Bi$_2$CdO$_6$ [P$\bar{3}$1m]
functional: r2SCAN meta-GGA
elastic modulus C$_{33}$: 107.8 GPa
elastic modulus C$_{44}$: 34.68 GPa
Poisson's ratio (Voigt–Reuss–Hill average): 0.335
longitudinal sound speed in the polycrystalline material: 4.444 km/s
S-wave velocity of the polycrystalline material: 2.212 km/s
Debye characteristic temperature from elastic data: 305.1 K

Zn$_3$MgC$_4$N$_8$ [R$\bar{3}$m]
functional: BEEF-vdW
elastic modulus C$_{33}$: 358.2 GPa
elastic modulus C$_{44}$: 14.18 GPa
Poisson's ratio (Voigt–Reuss–Hill average): 0.351

silicon diselenide [P$\bar{3}$m1]
functional: optB88-vdW
elastic modulus C$_{33}$: 33.91 GPa
elastic modulus C$_{44}$: 9.01 GPa
Poisson's ratio (Voigt–Reuss–Hill average): 0.240

yttrium hexaboride [Pm$\bar{3}$m]
functional: r2SCAN meta-GGA
elastic modulus C$_{33}$: 481.5 GPa
elastic modulus C$_{44}$: 43.71 GPa
Poisson's ratio (Voigt–Reuss–Hill average): 0.284
longitudinal sound speed in the polycrystalline material: 8.968 km/s
S-wave velocity of the polycrystalline material: 4.928 km/s
Debye characteristic temperature from elastic data: 765.1 K
measured: Debye temperature 706 K (CaB6-type cubic, single crystal, calorimetric, low-temperature specific heat)